DFT results

compound, symmetry, system, functional, remark, result, observed
CuBiNF, P3m1, -, PET-MAD-S 1.6 (machine-learned potential), doubtful: it includes the strain energy of another functional's geometry, ΔEf -0.23 eV per atom, -
CsRbAgAsCl6, #216, -, r²SCAN, -, mh* (harmonic average over directions) 0.392 m0, -
Ga2ScAlO6, #146, -, GGA-PBE, -, me* 0.36 m0, -
δ-WN, P-6m2, -, revPBE, -, V/N 10.4 A^3/atom, volume = 10.23 Å³/atom (diffraction)
Re2MoO9, P4/mmm, +1.2% biaxial strain in the (001) plane, GGA-PBE, -, a 3.845 Å; cell parameter along the c axis 11.39 Å; ρ 6.039 g cm⁻³; avg. NN distance rNN 1.902 Å; shortest Re–neighbor distance in the first coordination shell 1.867 Å; longest Re–X distance (X = first-shell neighbor) 1.923 Å, -
Ce2CoO4, #139, -, MACE-MPA-0 (machine-learned potential), -, elastic stiffness c44 31.02 GPa; polycrystalline Poisson's ratio ν (Hill average) 0.345; polycrystalline P-wave velocity 5.258 km s⁻¹; S-wave velocity of the polycrystalline material 2.559 km s⁻¹; Debye temperature from elastic constants 361.6 K, -
Ga2S2Se, #164, -, PBE+D3(BJ), -, D(E) averaged from about 0.2 eV below to about 0.2 eV above EF 0.420 states/eV per atom, -
I2O5, #14, "biaxial ε∥ = +3%, (010) plane", r²SCAN, -, strain energy 4.130 meV atom⁻¹; mean in-plane stress (negative in compression) 1.314 GPa, -
dolomite-type BaB2TiO6, #148, -, GGA-PBEsol, -, ΔEf -2.89 eV per atom, -
InS, P63/mmc, started as P63/mmc, LDA (VWN), -, calculated lowest direct band-gap energy E_dir 0.540 eV, "InS (Pnnm): smallest direct gap = 2.44 eV (single crystal, 300 K, optical measurements)"
Sn3Si5C4Ge4, #156, external pressure of 10 GPa, r²SCAN, -, V/N 16.3 A^3/atom, -
Ruddlesden-Popper Sr2TiO4, I4/mmm, -1% biaxial strain in the (110) plane, GGA-PBE, without LO-TO splitting, highest Γ-point phonon frequency 554 cm^-1, "unstrained Sr2TiO4 (I4/mmm): highest zone-centre phonon = 578 cm⁻¹ (powder, Raman)"